Computed values

Task: estimate the PBEsol result for Mo1 S4 Ta1 (space group #187).
Answer: density of states within about 0.4 eV of the Fermi energy 0.331 states/eV per atom

Task: estimate the PBE result for the (010) face of titanium dioxide-II (8.2 Å thick film).
Answer: computed energy gap 2.63 eV
Experimentally, TiO2 (Pbcn) has an optical gap of 3.18 eV (nanostructure, roughly, taken as an indirect gap, at an unstated temperature, by EELS and diffuse reflectance, on a nanocrystalline powder).

Task: estimate the rev-vdW-DF2 result for a neutral Sb vacancy (site 1 of 2) in a sheet of GeSb2Se4 (28-atom cell).
Answer: height difference Δz between the highest and lowest atoms 10.28 Å, mean radial displacement of the defect's first coordination shell (positive outward) -0.069 Å and largest host-atom relaxation distance 0.535 Å

Task: estimate the PET-MAD-S 1.6 (machine-learned potential) result for Ge1 S1 Sn1 Te1 (space group #160) (remark: doubtful: it relaxed to a cell whose proportions differ from the given one's by over 8%; without LO-TO splitting).
Answer: highest-frequency Γ mode without LO–TO splitting 222 cm⁻¹

Q: What does MACE-MPA-0 (machine-learned potential) give for the (101) face of Nb1 Ru5 Ti4 (space group #83) (5.6 Å thick film)?
A: The surface energy σ is 2.57 J m⁻².

Task: estimate the PBE result for B20 RhGe (space group P213).
Answer: computed energy gap 0.00 eV
Experimentally, it has a band gap of 0 eV (a metal, no gap).

Q: What does PBE give for the (110) face of Cl1 Cs1 I1 Tl1 (space group #99) (14.1 Å thick film)?
A: The electron affinity is 1.99 eV.

Q: What does r2SCAN give for the (010) face of Ni2 Pd3 Pt1 Si3 (space group #38) (21.1 Å thick film)?
A: The density of states within about 0.2 eV of the Fermi energy is 0.238 states/eV per atom.

Q: What does HSE06 give for a phosphorus substitutional (site 1 of 2) in graphite (carbon) (space group #194) (1 out of 36)?
A: The computed HOMO-LUMO energy gap ΔE$_{HL}$ is 0.000 eV.

Q: What does optB88-vdW give for a nanosheet of Hf1 S2 Se2 Zr1 (space group #8) (layer count 1)?
A: The cleavage energy E$_{cl}$ is 0.37 J m⁻².

Task: estimate the RPBE result for the (11$\bar{2}$0) face of Al1 In1 P1 Sb1 (space group #160) (10.5 Å thick film) (remark: doubtful: it includes the strain energy of another functional's geometry).
Answer: surface energy σ 0.18 J m⁻²

Q: What does PBE give for the (001) surface of rutile VO2 (space group P42/mnm) (7.1 Å film)?
A: The surface energy σ is 1.28 J m⁻².